Task: estimate the r2SCAN+rVV10 result for BaTcBr6 (R-3m).
Answer: volume 30.7 Å3/atom

Task: estimate the DFT-r2SCAN result for orthorhombic CaMoO₃.
Answer: magnetization M 0.00 μB/atom

Task: estimate the DD-r2SCANH with spin-orbit coupling result for CaSb₂F₁₂ (R3̄).
Answer: Eg^dir − Eg (DD-r2SCANH) 0.00 eV

Task: estimate the DFT-r2SCAN result for MoPt₂Si₃ (Pmc2₁).
Answer: volume 14.7 Å3/atom
In experiments on it, the volume is 14.57 Å³/atom (293 K, diffraction).